First-principles data

crystal & space group & experimental value & theory & result \\
\hline
U2Pt2In & P4/mbm & - & r²SCAN & largest atomic moment 2.17 μB; magnetisation 0.00 T; size of the spin polarisation at Fermi level 0.0 %; lead of parallel spins over the best other order -20 meV per magnetic atom \\
BaBiO2Br & Cmcm & - & HSE & magnetic moment 0.00 μB per atom \\
Cs2PdCl6 (cesium hexachloropalladate) & Fm-3m & - & r²SCAN & formation energy -1.46 eV per atom \\
Pb2CdF6 & I4/mmm & - & HSE & theoretical band gap 4.72 eV \\
NpBi (neptunium monobismuthide) & P4/mmm & NpBi (Fm-3m): ordered moment 2.42 μB (for Np) & GGA-PBE & largest atomic moment 4.21 μB; magnetisation 0.98 T; size of the spin polarisation at Fermi level 88 %; lead of parallel spins over the best other order 15.4 meV per magnetic atom \\
BiAuS2 & R-3m & - & r2SCAN+rVV10 & magnetic moment 0.00 μB per atom \\
V3AuC & Cmcm & - & r²SCAN & theoretical band gap 0.00 eV \\
PbHfF6 & P-6 & - & r2SCAN+rVV10 & density 7.26 g/cm³; energy above competing phases 89 meV/atom; cohesive energy 5.38 eV/atom \\